Computed values

crystal & space group & case & theory & result & experiment \\
\hline
ScIn$_{2}$GaN$_{4}$ & P3m1 & 7.5 GPa & PBE & lowest optical-branch frequency at the BZ center (negative for an imaginary mode) 62.26 1/cm & - \\
Nb$_{2}$CSi & R$\bar{3}$m & - & PET-MAD-S 1.6 (machine-learned potential) & lowest optical-branch frequency at the BZ center (negative for an imaginary mode) 178.9 1/cm & - \\
L10 FeNi & - & under uniaxial strain of -3% in the [110] direction, other dimensions fixed & PET-OMat-S (machine-learned potential) & lowest optical-branch frequency at the BZ center (negative for an imaginary mode) 206.3 1/cm & - \\
GaInO3 & R32 & - & PBEsol & lowest optical-branch frequency at the BZ center (negative for an imaginary mode) 129.5 1/cm; orientationally averaged electronic relative permittivity ε$_{r}$,∞ 4.782; direction-averaged n(0) 2.187 & - \\
Ba$_{2}$CoZnS$_{4}$ & P4/mmm & - & PET-OMat-S (machine-learned potential) & lowest optical-branch frequency at the BZ center (negative for an imaginary mode) 43.82 1/cm & - \\
Sr$_{2}$TiSnO$_{6}$ & I4/m & - & PBEsol & lowest optical-branch frequency at the BZ center (negative for an imaginary mode) -40.83 1/cm; orientationally averaged electronic relative permittivity ε$_{r}$,∞ 4.986; direction-averaged n(0) 2.233; birefringence n$_{∥}$ − n$_{⊥}$ relative to the optic axis 0.019 & - \\
Au2Pb & Fd-3m & -1.6% biaxial strain in the (001) plane & PBEsol & lowest optical-branch frequency at the BZ center (negative for an imaginary mode) -30.45 1/cm & - \\
SnGeC$_{6}$ & P$\bar{4}$2m & - & PBEsol & lowest optical-branch frequency at the BZ center (negative for an imaginary mode) 204.7 1/cm & - \\
Na2Mg3Te4 & P-43m & - & PET-OMAD-S (machine-learned potential) & lowest optical-branch frequency at the BZ center (negative for an imaginary mode) 51.02 1/cm & - \\
RuNiAl4 & R-3m & - & PBEsol & lowest optical-branch frequency at the BZ center (negative for an imaginary mode) 101.5 1/cm & - \\
Nd$_{2}$PdO$_{4}$ & I4/mmm & - & SevenNet-0 (machine-learned potential) & lowest optical-branch frequency at the BZ center (negative for an imaginary mode) -192.0 1/cm & - \\
fluorite-type CoSi2 & Fm-3m & +2.4% uniaxial strain along [111] & PBE & lowest optical-branch frequency at the BZ center (negative for an imaginary mode) 307.9 1/cm & - \\
Sr$_{2}$PbZrO$_{6}$ & Fm$\bar{3}$m & - & SevenNet-0 (machine-learned potential) & lowest optical-branch frequency at the BZ center (negative for an imaginary mode) -180.7 1/cm & - \\
ScGaN$_{2}$ & P4/mmm & keeping the ScAlN$_{2}$ lattice & PET-OMAD-S (machine-learned potential) & lowest optical-branch frequency at the BZ center (negative for an imaginary mode) 168.1 1/cm & - \\
TiSnSSe$_{3}$ & - & sheet & r2SCAN & lowest optical-branch frequency at the BZ center (negative for an imaginary mode) 55.59 1/cm & - \\
BaB$_{6}$ & Pm$\bar{3}$m & - & PBEsol & lowest optical-branch frequency at the BZ center (negative for an imaginary mode) 187.9 1/cm & - \\
Al4AsP3 & P-43m & -0.75% biaxial strain in the (111) plane & MACE-MPA-0 (machine-learned potential) & lowest optical-branch frequency at the BZ center (negative for an imaginary mode) 123.6 1/cm & - \\
4H-Ge & - & [1$\bar{1}$00], [0001] shear strain component = +1.12% & PET-OMat-S (machine-learned potential) & lowest optical-branch frequency at the BZ center (negative for an imaginary mode) 47.31 1/cm & - \\
Al$_{3}$B$_{5}$As$_{8}$ & Cm & - & PET-MAD-S 1.6 (machine-learned potential) & lowest optical-branch frequency at the BZ center (negative for an imaginary mode) 72.71 1/cm & - \\
Ag$_{2}$ClI & P3m1 & - & PBEsol & lowest optical-branch frequency at the BZ center (negative for an imaginary mode) 17.09 1/cm & - \\
rock-salt TiN & Fm-3m & +1.5% biaxial strain in the (001) plane & LDA & lowest optical-branch frequency at the BZ center (negative for an imaginary mode) 507.5 1/cm & - \\
Zr2HfO6 & P-3m1 & at 2.5 GPa & PBE & lowest optical-branch frequency at the BZ center (negative for an imaginary mode) 90.86 1/cm & - \\
GeBiSbTe4 & - & two-dimensional structure & PBE & lowest optical-branch frequency at the BZ center (negative for an imaginary mode) 26.84 1/cm & - \\
Mo3Ni2Al4 & C222 & - & EAM (force field) & lowest optical-branch frequency at the BZ center (negative for an imaginary mode) 41.65 1/cm & - \\
B2 TiRu & - & uniaxial strain ∥ [110]: +1.2% & PET-OMat-S (machine-learned potential) & lowest optical-branch frequency at the BZ center (negative for an imaginary mode) 206.5 1/cm & - \\
In$_{2}$O$_{3}$ & P$\bar{4}$m2 & - & SevenNet-l3i5 (machine-learned potential) & lowest optical-branch frequency at the BZ center (negative for an imaginary mode) -103.4 1/cm & - \\
L12 TaCo3 & Pm-3m & - & PBE & lowest optical-branch frequency at the BZ center (negative for an imaginary mode) 165.8 1/cm & - \\
PbHg$_{3}$Se$_{2}$Te$_{2}$ & R3m & - & PET-OMat-S (machine-learned potential) & lowest optical-branch frequency at the BZ center (negative for an imaginary mode) -68.55 1/cm & - \\
WMoO$_{6}$ & P4mm & - & PBEsol & lowest optical-branch frequency at the BZ center (negative for an imaginary mode) -410.0 1/cm & - \\
Ca2N & R-3m & - & r2SCAN+rVV10 & lowest optical-branch frequency at the BZ center (negative for an imaginary mode) 175.3 1/cm & - \\
wurtzite LiBr & - & uniaxial strain ∥ [1$\bar{1}$00]: -3% & PBEsol & lowest optical-branch frequency at the BZ center (negative for an imaginary mode) 37.36 1/cm; orientationally averaged electronic relative permittivity ε$_{r}$,∞ 2.857; direction-averaged n(0) 1.690 & unstrained LiBr (Fm-3m): electronic permittivity 3.17; unstrained LiBr (rocksalt, Fm-3m): refractive index 1.78 (single crystal) \\
PdAg$_{3}$ & I4/mmm & under uniaxial strain of +3% in the [001] direction, other dimensions fixed & EAM (force field) & lowest optical-branch frequency at the BZ center (negative for an imaginary mode) 104.0 1/cm & - \\